## tetragonal barium peroxide in I4/mmm, no. 139, pressurized to 7.5 GPa
GGA-PBEsol results
electron effective mass: 0.54 electron masses

## CuAu-type In0.5Ga0.5P
GGA-PBE results
electron effective mass: 0.06 electron masses
experimental value: In0.5Ga0.5P (alloy, F-43m): electron mass = 0.092 m_e (film, optically detected cyclotron resonance)